Calculated properties

* Cu2Au7 in P-31m, trigonal: DFT-LDA density of states N(E) averaged over approximately E_F ± 0.4 eV 0.275 states/eV per atom
* Ca2SnS4 in Pbam, (100) surface, 17.6 Å film: r²SCAN+D3(BJ) surface energy per unit area 1.1 J m⁻²
* Sr2AgAuO4 in C2/m, monoclinic, O_i⁰, 24-atom cell: B3LYP (remark: doubtful) calculated widest gap in the density of states around E_F 1.150 eV
* UReB4 in Cmmm, orthorhombic, (010) slab, 4.6 Å film: GGA-PBEsol density of states N(E) averaged over approximately E_F ± 0.2 eV 0.770 states/eV per atom
* YCuO3 in Pbcm, orthorhombic, (010) slab, 12.1 Å film: r²SCAN+rVV10 E_vac − E_VBM 5.6 eV
* Ta3NbO10 in Pm, monoclinic: HSE calculated E_g 4.3 eV
* CdHg4S4Te in I-4m2, tetragonal: GGA-PBEsol volume per atom 27 Å3/atom
* Co3Pd2CuSe8 in R3m, rhombohedral, Pt_Pd (4-fold site), 1 in 4: r²SCAN density of states N(E) averaged over approximately E_F ± 0.4 eV 0.415 states/eV per atom
* Eu2Ti2O5 in P4/mmm: HSE magnetization M 1.6 μ_B/atom
* Ti3Zn3N in Fd-3m, Hf substituting for Ti, 1 in 12: GAM density of states N(E) averaged over approximately E_F ± 0.4 eV 0.723 states/eV per atom
* chalcopyrite CuInTe2, Pb_Cu, 1 in 8: r²SCAN+rVV10 (remark: doubtful) substitution energy 1.2 eV
* Hf2IrNi3Si4 in P-4m2, tetragonal, Zr_Hf, 1 in 8: HSE substitution energy -0.4 eV
* Ni3CuAl2 in Cmmm, orthorhombic: r²SCAN volume per atom 11 Å3/atom
* TaWReS6 in Cm, monoclinic: r²SCAN (remark: doubtful: it includes the strain energy of another functional's geometry) ΔH_f -1.0 eV/atom
* HfTa2Al2, (100) thin film, about 11 Å thick (on the ordered crystal's own axes), with Ga for the outermost Al: GGA-PBEsol calculated E_g 0.0 eV
* Ga2Te5 in Cmc21: HISS calculated E_g 1.4 eV; vs lab value: Ga2Te5 (I4/m): smallest direct gap 1.36 eV (film, optical absorption corrected for scattering)
* CoPt2Ni in Pmm2, orthorhombic, (110) slab, 4.3 Å film: HSEsol (remark: doubtful: it includes the strain energy of another functional's geometry) surface energy per unit area 1.8 J m⁻²
* rock-salt TaC, (001) slab, 8.9 Å film: PET-OMAD-S (machine-learned potential) surface energy per unit area 1.6 J m⁻²; vs lab value: TaC (phase not stated): mean surface energy 1.29 J/m² (1373 K)
* BaIrRhCu in R3m: PET-OMat-S (machine-learned potential) bulk modulus 78 GPa
* VGaO2 in R-3m, rhombohedral: r²SCAN density of states N(E) averaged over approximately E_F ± 0.2 eV 0.652 states/eV per atom, average v_F 2.888 10⁵ m/s
* Ca3Zn2Si4 in C2/m, monoclinic: r²SCAN volume per atom 21 Å3/atom
* Zr2Sn in I4/mcm, tetragonal, (101) slab, 8.7 Å film: v2-sregTM calculated E_g 0.0 eV
* MgIn2Bi in P4/mmm, tetragonal, V_Bi⁰, 32-atom cell, from the pure elements: HSE (remark: doubtful: it includes the strain energy of another functional's geometry) formation energy E_f 1.1 eV
* Hf3ZrC4 in P4/mmm, tetragonal, Ta_Hf (site 1 of 2), 1 in 12: PET-MAD-S 1.6 (machine-learned potential) substitution energy 0.5 eV